{"formula": "Al3Ga3N2Sb4", "sg": "P3m1, no. 156", "xc": "PET-MAD-S 1.6 (machine-learned potential)", "E_form [eV per atom]": 0.08}
{"formula": "NiPtMo2", "sg": "Pmm2, no. 25", "case": "on the lattice of Mo2PtAg", "xc": "DFT-r2SCAN", "dimensionless electron–phonon coupling λ_el-ph": 0.518, "average distance an electron travels between collisions at 300 K [nm]": 3.279}
{"formula": "In4AuPtSc6", "sg": "I4/mmm, no. 139", "xc": "DFT-PBEsol", "E_form [eV per atom]": -0.67}
{"formula": "Ga4Pt2ZrHf", "sg": "Amm2, no. 38", "case": "at 16 GPa", "xc": "MACE-MPA-0 (machine-learned potential)", "average volume per atom [A^3/atom]": 15.6}
{"formula": "Cu4Si", "sg": "I-42m, no. 121", "xc": "DFT-PBEsol", "density of states within about 0.2 eV of the Fermi energy [states/eV per atom]": 0.165, "c11 [GPa]": 126.7, "c12 [GPa]": 138.9, "c13 [GPa]": 129.3, "c33 [GPa]": 178.5, "c44 [GPa]": 31.06}
{"formula": "AsCu3", "sg": "Pm-3m, no. 221", "case": "at 3 GPa", "lab value": "AsCu3 (P-3c1) at ambient pressure: volume = 13.48 Å³/atom (diffraction)", "xc": "PET-OMAD-S (machine-learned potential)", "average volume per atom [A^3/atom]": 12.3}
{"formula": "half-Heusler SnIrNb", "xc": "evGW0@PBEsol", "calculated band gap [eV]": 1.00}
{"formula": "Sc3In2P4N", "sg": "Cm, no. 8", "xc": "DFT-PBEsol", "average volume per atom [A^3/atom]": 18.3}
{"formula": "stannite Cu2CdSnS4", "sg": "I-42m", "case": "-1.2% uniaxial strain along [001]", "lab value": "unstrained Cu2CdSnS4 (tetragonal, I-42m): band gap = 1.4 eV", "xc": "PBE0", "calculated smallest valence-to-conduction band gap at the same k-point [eV]": 1.835, "strain energy [meV per atom]": 0.416, "uniaxial tensile stress (negative in compression) [GPa]": -0.507}
{"formula": "AuZr2Sc2", "sg": "I4/mmm, no. 139", "xc": "DFT-r2SCAN", "electrical resistivity at 300 K [micro-ohm cm]": 88.5}
{"formula": "PtTa", "sg": "P4/nmm, no. 129", "case": "+3% biaxial strain in the (100) plane", "xc": "DFT-r2SCAN", "remark": "without LO-TO splitting", "highest Γ-point phonon frequency [1/cm]": 180}
{"formula": "La5SbP4", "sg": "Immm, no. 71", "xc": "DFT-PBEsol", "compression modulus [GPa]": 72}
{"formula": "GaPTe3Se", "sg": "P1", "xc": "PET-OMat-S (machine-learned potential)", "average volume per atom [A^3/atom]": 32.7}
{"formula": "SnSiP2", "sg": "Cm, no. 8", "xc": "rVV10", "remark": "doubtful: it relaxed to a cell whose proportions differ from the given one's by over 8%", "average volume per atom [A^3/atom]": 24.2}
{"formula": "Hg3CdMgTe5", "sg": "R3m, no. 160", "xc": "DFT-r2SCAN", "remark": "without LO-TO splitting", "highest Γ-point phonon frequency [1/cm]": 255}
{"formula": "PbSnK4Se2Te2", "sg": "Pm, no. 6", "xc": "r2SCAN+D3(BJ)", "remark": "doubtful: it includes the strain energy of another functional's geometry", "E_form [eV per atom]": -0.98}
{"formula": "Cu2Au5Hg", "sg": "I4/mmm, no. 139", "xc": "DFT-HSE06", "E_form [eV per atom]": -0.03}
{"formula": "Hg3Cd2Te5", "sg": "I-4m2, no. 119", "xc": "DFT-PBEsol", "average volume per atom [A^3/atom]": 34.4}
{"formula": "Zn2Hg2MgTe5", "sg": "R3m, no. 160", "xc": "DFT-PBEsol", "c33 [GPa]": 76.41, "c44 [GPa]": 13.38, "Poisson's ratio (Voigt–Reuss–Hill average)": 0.335, "longitudinal wave speed c_L in a polycrystal [km s⁻¹]": 3.196, "transverse elastic wave velocity in the polycrystal [km s⁻¹]": 1.591, "Debye temperature from elastic constants [K]": 168.2}
{"formula": "Al5TaTi2", "sg": "I4/mmm, no. 139", "xc": "DFT-r2SCAN", "remark": "without LO-TO splitting", "highest Γ-point phonon frequency [1/cm]": 346}
{"formula": "Hf2InC", "sg": "R-3m", "lab value": "Hf2InC (211 MAX phase, P63/mmc): resistivity = 55 μΩ cm (300 K); Hf2InC (P63/mmc): resistivity = 19 μΩ cm (300 K)", "xc": "DFT-r2SCAN", "phonon contribution to the basal-plane electrical resistivity at 300 K [micro-ohm cm]": 9.174, "ρ_c (phonon-limited, 300 K) [micro-ohm cm]": 44.14, "dimensionless electron–phonon coupling λ_el-ph": 0.193, "average distance an electron travels between collisions at 300 K [nm]": 16.38}
{"formula": "CuZrSi2", "sg": "P4/nmm, no. 129", "case": "on the lattice of ZrCuGe2", "xc": "DFT-r2SCAN", "average nearest-neighbor distance ⟨d_NN⟩ [angstrom]": 2.585, "average distance from the Si site to its first coordination shell [angstrom]": 2.657}
{"formula": "Ca2ScSe3", "sg": "C2/m", "xc": "DFT-r2SCAN", "density of states within about 0.4 eV of the Fermi energy [states/eV per atom]": 0.426}
{"formula": "AlInO3", "sg": "R3m, no. 160", "case": "+1% uniaxial strain along [11-20]", "xc": "DFT-PBEsol", "remark": "without LO-TO splitting", "highest Γ-point phonon frequency [1/cm]": 647}
{"formula": "germanium(IV) sulfide", "sg": "Pna21, no. 33", "lab value": "GeS2 (amorphous, glass): optical gap = 3.2 eV (approximate)", "xc": "DFT-HSE06", "calculated band gap [eV]": 3.46}
{"formula": "Co2YP2", "sg": "I4/mmm, no. 139", "case": "-2.4% biaxial strain in the (100) plane", "xc": "PBEsol+DMFT", "long-time d-shell moment in the paramagnet (maximum over sites) [Bohr magnetons]": 0.344, "largest instantaneous d-electron local moment [Bohr magnetons]": 1.371, "m*/m_band": 1.632}
{"formula": "zinc silicate", "sg": "P-3m1, no. 164", "xc": "DFT-PBEsol", "remark": "without LO-TO splitting", "highest Γ-point phonon frequency [1/cm]": 911}
{"formula": "cesium hexafluoroosmate(V)", "sg": "R-3, no. 148", "case": "-3% uniaxial strain along [1-100]", "xc": "DFT-r2SCAN", "remark": "doubtful: two programs disagree under PBEsol", "average volume per atom [A^3/atom]": 17.5}
{"formula": "NiAs-type titanium(II) sulfide", "case": "-2.4% biaxial strain in the (10-10) plane, other dimensions held", "xc": "DFT (LDA)", "mean magnitude of the group velocity on the Fermi surface [10⁵ m/s]": 2.990, "strain energy [meV per atom]": 21.72, "mean biaxial stress (tension positive) [GPa]": -11.10}
{"formula": "Zn2CuMg", "sg": "Cmmm, no. 65", "case": "on the lattice of MgAgZn2", "xc": "BEEF-vdW", "density of states within about 0.2 eV of the Fermi energy [states/eV per atom]": 0.322, "mean magnitude of the group velocity on the Fermi surface [10⁵ m/s]": 10.13}
{"formula": "Cu2Pd", "sg": "P-3m1, no. 164", "xc": "SevenNet-0 (machine-learned potential)", "average volume per atom [A^3/atom]": 13.3}
{"formula": "TaMoWC3", "sg": "P-6, no. 174", "xc": "DFT (LDA)", "remark": "doubtful: it includes the strain energy of another functional's geometry", "E_form [eV per atom]": -0.22}